DFT results

DD-r2SCANH with spin-orbit coupling predicts that AlSe6Y3 (space group Cmc21) has a calculated bandgap of 2.95 eV.
HSE06 predicts that HfO6V2 (space group C2/m) has an average volume per atom of 13.6 A^3/atom.
Measurements on K2Se2Zn (Ibam) find a band gap of 3.4 eV (powder, diffuse reflectance). HSE06 gives K2Se2Zn (space group Ibam) a calculated minimum vertical gap between the valence and conduction bands of 3.30 eV.
r2SCAN+rVV10 gives Bi2Sr (space group P21/m) a density of 8.28 g cm⁻³, an E_compound − E_competing phases of -13 meV atom⁻¹, an atomisation energy per atom of 3.07 eV/atom and a DOS at EF of 0.23 per eV per atom.
r2SCAN+rVV10 predicts that Cu2Se2SnTe2Zn (space group C2) has a B0 of 60 GPa.
r2SCAN+rVV10 predicts that Li2O6TeZr (space group R3) has a shear modulus of elasticity of 98 GPa and an E of 238 GPa.
r2SCAN predicts that CaCuCd2 (space group Cmcm) has an average volume per atom of 21.3 A^3/atom.
r2SCAN+rVV10 gives the (111) surface of ZnCl2 (space group I-42d) a specific surface energy of 0.38 J/m^2.